DFT results

compound	symmetry	case	method	remark	result	experimental value
fluorite CdF2	-	under uniaxial strain of -3% in the [110] direction	PBEsol	-	density 6.395 g/cm³; average nearest-neighbour interatomic distance 2.304 Å; smallest first-neighbour distance of fluorine 2.304 Å; largest F–ligand distance in the first coordination shell 2.362 Å; mean ε_trans 1.245 %	unstrained CdF2 (Fm-3m): density = 6.39 g/cm³
NiIn2	P-3m1, trigonal	-	PBEsol	-	density 8.484 g/cm³; average nearest-neighbour interatomic distance 2.625 Å; lattice constant a 3.188 Å; length of lattice vector c 6.410 Å; average nearest-neighbor distance at the 6-coordinate Ni site 2.625 Å	-
LiMoPO5	Pnma, orthorhombic	-	LDA	-	density 4.127 g/cm³; average nearest-neighbour interatomic distance 1.680 Å; lattice constant a 7.289 Å; unit cell dimension b 6.506 Å; length of lattice vector c 7.259 Å; average nearest-neighbor distance at the 6-coordinate Mo site 1.992 Å	-
cubic perovskite BaRuO3	Pm-3m, cubic	-	PBE	-	density 7.142 g/cm³; average nearest-neighbour interatomic distance 2.194 Å; lattice constant a 4.053 Å; average nearest-neighbor distance at the 12-coordinate Ba site 2.866 Å	a = 4.006 Å (powder X-ray diffraction)
IrCo3Si4	Pm	-	PBEsol	-	density 8.339 g/cm³; average nearest-neighbour interatomic distance 2.283 Å; lattice constant a 5.354 Å; unit cell dimension b 2.954 Å; length of lattice vector c 6.060 Å; conventional unit cell angle β 90.57 °	-
ReMoS2Se2	P3m1, trigonal	-	PBE+D3(BJ)	-	density 7.677 g/cm³; average nearest-neighbour interatomic distance 2.437 Å; lattice constant a 3.184 Å; length of lattice vector c 12.42 Å; average nearest-neighbor distance at the 6-coordinate Re site 2.469 Å	-
Pb4Sn2Bi2O13	Imm2, orthorhombic	-	PBEsol	-	density 8.881 g/cm³; average nearest-neighbour interatomic distance 2.142 Å; lattice constant a 7.592 Å; unit cell dimension b 7.713 Å; length of lattice vector c 10.81 Å; average nearest-neighbor distance at the 5-coordinate Bi site 2.102 Å	-
cubic Na3SbSe4	-	-1% (001) biaxial strain	PBEsol	-	density 4.188 g/cm³; average nearest-neighbour interatomic distance 2.701 Å; smallest first-neighbour distance of antimony 2.500 Å; largest Sb–ligand distance in the first coordination shell 2.500 Å; ε_⊥ (normal to the (001) plane) 0.886 %	-
AuCu2Sn	P-6m2	-	r2SCAN	-	density 10.44 g/cm³; average nearest-neighbour interatomic distance 2.538 Å; lattice constant a 4.085 Å; length of lattice vector c 4.874 Å; average nearest-neighbor distance at the 6-coordinate Au site 2.651 Å	-
RuCoNiGe6	P3m1, trigonal	-	PBEsol	-	density 7.806 g/cm³; average nearest-neighbour interatomic distance 2.435 Å; lattice constant a 4.020 Å; length of lattice vector c 9.947 Å; average Ge-site bond length (first coordination sphere) 2.685 Å	-
CsI	Fm-3m	-	PBEsol	-	density 3.861 g/cm³; average nearest-neighbour interatomic distance 3.823 Å; lattice constant a 7.646 Å; average nearest-neighbor distance at the 6-coordinate I site 3.823 Å	a = 7.66 Å (β, rock-salt); CsI (cubic, Pm-3m): density = 4.51 g/cm³ (298 K)
Ag2Ga2SSe3	P3m1, trigonal	-	PBE+D3(BJ)	-	density 5.839 g/cm³; average nearest-neighbour interatomic distance 2.500 Å; lattice constant a 3.626 Å; length of lattice vector c 15.59 Å; average nearest-neighbor distance at the 4-coordinate Ag site 2.640 Å	-
Ge3SSeTe	P3m1	-	LDA	-	density 5.809 g/cm³; average nearest-neighbour interatomic distance 2.673 Å; lattice constant a 3.928 Å; length of lattice vector c 9.767 Å; average nearest-neighbor distance at the 6-coordinate Ge site 2.800 Å	-
CSiO4	I41md, tetragonal	-	PBEsol	-	density 3.031 g/cm³; average nearest-neighbour interatomic distance 1.416 Å; lattice constant a 5.502 Å; length of lattice vector c 7.536 Å; average nearest-neighbor distance at the 6-coordinate C site 2.081 Å	-
Mg3Hg	Pm-3m, cubic	-	PBEsol	-	density 5.497 g/cm³; average nearest-neighbour interatomic distance 3.080 Å; lattice constant a 4.355 Å; average nearest-neighbor distance at the 12-coordinate Mg site 3.080 Å	-
In5Al2GaS8	C2, monoclinic	-	r2SCAN	-	density 4.192 g/cm³; average nearest-neighbour interatomic distance 2.460 Å; lattice constant a 11.14 Å; unit cell dimension b 6.114 Å; length of lattice vector c 11.11 Å; conventional unit cell angle β 90.04 °	-
Mg5S3Se2	R3m, rhombohedral	-	PBEsol	-	density 2.608 g/cm³; average nearest-neighbour interatomic distance 2.475 Å; lattice constant a 4.081 Å; length of lattice vector c 49.75 Å; average nearest-neighbor distance at the 4-coordinate Mg site 2.496 Å	-
AuBi	P4/mmm	-	PBE+D3(BJ)	-	density 14.56 g/cm³; average nearest-neighbour interatomic distance 3.110 Å; lattice constant a 3.611 Å; length of lattice vector c 3.550 Å; average nearest-neighbor distance at the 8-coordinate Au site 3.110 Å	-
ZnBi2GeO6	R3, rhombohedral	-	PBEsol	-	density 8.877 g/cm³; average nearest-neighbour interatomic distance 2.007 Å; lattice constant a 5.555 Å; length of lattice vector c 13.69 Å; average nearest-neighbor distance at the 6-coordinate Ge site 1.925 Å	-
ZnSiO3	C2/m, monoclinic	-	PBE+D3(BJ)	-	density 4.429 g/cm³; average nearest-neighbour interatomic distance 1.710 Å; lattice constant a 13.20 Å; unit cell dimension b 2.899 Å; length of lattice vector c 5.612 Å; conventional unit cell angle β 98.88 °	ZnSiO3 (ilmenite, R-3): density = 5.253 g/cm³ (X-ray density, powder X-ray diffraction)
CrMn2AlN	P4/mmm, tetragonal	-	LDA	-	density 6.574 g/cm³; average nearest-neighbour interatomic distance 2.000 Å; lattice constant a 3.716 Å; length of lattice vector c 7.421 Å; average nearest-neighbor distance at the 12-coordinate Al site 2.627 Å	-
Pt4As7Sb	R3, rhombohedral	-	PBEsol	-	density 10.70 g/cm³; average nearest-neighbour interatomic distance 2.471 Å; lattice constant a 8.607 Å; length of lattice vector c 10.35 Å; average nearest-neighbor distance at the 4-coordinate As site 2.501 Å	-
CuBi2	I4/mmm	-	PBE+D3(BJ)	-	density 11.14 g/cm³; average nearest-neighbour interatomic distance 2.936 Å; lattice constant a 3.386 Å; length of lattice vector c 12.52 Å; average nearest-neighbor distance at the 13-coordinate Bi site 3.355 Å	-
Pd4VSi	Pmmn, orthorhombic	-	PBE	not the ground state	density 9.509 g/cm³; average nearest-neighbour interatomic distance 2.521 Å; lattice constant a 4.306 Å; unit cell dimension b 5.482 Å; length of lattice vector c 7.468 Å; average nearest-neighbor distance at the 11-coordinate V site 2.727 Å	-